Q: What does HSE12 give for V$_{2}$Sn (101) (I4/mmm) (12.1 Å film)?
A: The calculated electronic band gap is 0.00 eV.

Task: estimate the HISS+SOC result for L10 VIr (P4/mmm).
Answer: calculated electronic band gap 0.00 eV

Q: What does TPSSh give for ZnY$_{2}$GeN$_{4}$ (Fmm2)?
A: The calculated electronic band gap is 1.41 eV.

Q: What does r2SCAN meta-GGA give for CoAsS (010) (Pmn2$_{1}$) (9.1 Å film)?
A: The calculated electronic band gap is 0.00 eV.
In experiments on bulk CoAsS (cobaltite, Pca21), the band gap is 0.75 eV (298 K).

Task: estimate the DD-r²SCANH result for Ba$_{2}$Ga$_{2}$Al$_{2}$Se$_{7}$S (Cm).
Answer: calculated electronic band gap 3.51 eV

Task: estimate the vdW-DF2 result for Ta$_{2}$SnSe$_{4}$ (100) (Imm2) (3.4 Å film).
Answer: calculated electronic band gap 0.00 eV

Task: estimate the HSE06 hybrid DFT result for V$_{5}$Ga$_{3}$ (I$\bar{4}$m2).
Answer: calculated electronic band gap 0.00 eV

Task: estimate the HSE06 hybrid DFT result for M-YTaO$_{4}$ (110) (9.5 Å film).
Answer: calculated electronic band gap 5.19 eV
Measurements on bulk YTaO4 (C2/c) find an optical gap of 5.0 eV (single crystal, absorption edge from Tauc plots of polarized transmittance).

Task: estimate the HSE06 hybrid DFT result for KTlAu2I4 (I222).
Answer: calculated electronic band gap 3.54 eV

Task: estimate the HISS+SOC result for Ba$_{3}$Se$_{2}$Po (10$\bar{1}$0) (P$\bar{3}$m1) (12.3 Å film).
Answer: calculated electronic band gap 1.80 eV

Task: estimate the HSE06 hybrid DFT result for a (110) film of Sr3Zn2Sn4 (about 9 Å thick (on the ordered crystal's own axes)).
Answer: calculated electronic band gap 0.00 eV

Task: estimate the HISS result for the (110) surface of MgSc2Zn (P4/mmm) (9.4 Å film).
Answer: calculated electronic band gap 0.00 eV

Task: estimate the r2SCAN meta-GGA result for Mg$_{2}$Sc$_{2}$Zr (Fmmm).
Answer: calculated electronic band gap 0.00 eV

Q: What does r2SCAN meta-GGA give for the (100) surface of Rb2RuCl4Br2 (I4/mmm) (7.1 Å film)?
A: The calculated electronic band gap is 0.40 eV.

Task: estimate the BEEF-vdW result for Bi$_{3}$Sb$_{3}$S$_{4}$Te$_{5}$ (P1).
Answer: calculated electronic band gap 0.64 eV

Task: estimate the r²SCAN+rVV10 result for MgCdZn$_{2}$Te$_{4}$ (11$\bar{2}$0) (P3m1) (8.8 Å film).
Answer: calculated electronic band gap 2.54 eV

Task: estimate the PBEsol+DMFT result for the (010) surface of Sc3NiZn2 (Cmmm) (6.9 Å film).
Answer: calculated electronic band gap 0.00 eV

Q: What does r2SCAN meta-GGA give for Ti$_{5}$TaIn$_{4}$ (P4/mmm)?
A: The calculated electronic band gap is 0.00 eV.

Q: What does HISS+SOC give for SrAg$_{4}$ (100) (I4/mmm) (4.3 Å film) (remark: doubtful)?
A: The calculated electronic band gap is 0.23 eV.

Task: estimate the HSE06 hybrid DFT result for NbNi$_{2}$Al (110) (P4/mmm) (5.9 Å film).
Answer: calculated electronic band gap 0.00 eV
In the lab, bulk NbNi2Al (Heusler, Fm-3m) shows a band gap of 0 eV (a metal, no gap).

Task: estimate the SOGGA result for a sheet of WMo$_{2}$S$_{4}$Te$_{2}$ (Cm) (2 layers).
Answer: calculated electronic band gap 1.20 eV

Q: What does HSE06@PBE give for Al$_{2}$GaP$_{2}$As (Imm2)?
A: The calculated electronic band gap is 2.12 eV.

Task: estimate the BEEF-vdW result for the (010) surface of GeSiCSn (Pmm2) (5.6 Å film).
Answer: calculated electronic band gap 0.00 eV

Q: What does HSE06 hybrid DFT give for Mg$_{3}$SeTe$_{2}$ (Cm)?
A: The calculated electronic band gap is 2.97 eV.

Q: What does HSE06 hybrid DFT give for Ag2Cu7 (C2/m)?
A: The calculated electronic band gap is 0.00 eV.

Q: What does GGA-PBEsol give for a (001) film of LiYbO2 (about 7 Å thick, with Er for the outermost Yb) (remark: doubtful)?
A: The calculated electronic band gap is 0.00 eV.

Q: What does TM give for Ba$_{2}$YO$_{3}$F (P4/nmm)?
A: The calculated electronic band gap is 3.26 eV.

Q: What does MGGAC give for LaC$_{8}$ (10$\bar{1}$1) (P6/mmm) (9.5 Å film)?
A: The calculated electronic band gap is 0.00 eV.

Q: What does HSE06 hybrid DFT give for Pb$_{2}$CdS$_{3}$ (100) (Imm2) (4.2 Å film)?
A: The calculated electronic band gap is 2.53 eV.

Q: What does HSEsol give for Y5AuCu4 (P4/mmm)?
A: The calculated electronic band gap is 0.00 eV.

Q: What does N12 give for the (110) surface of Ta3Mo2 (I4/mmm) (6.8 Å film)?
A: The calculated electronic band gap is 0.00 eV.

Q: What does HSE12s give for the (010) surface of NiPS (P21/c) (8.2 Å film)?
A: The calculated electronic band gap is 0.00 eV.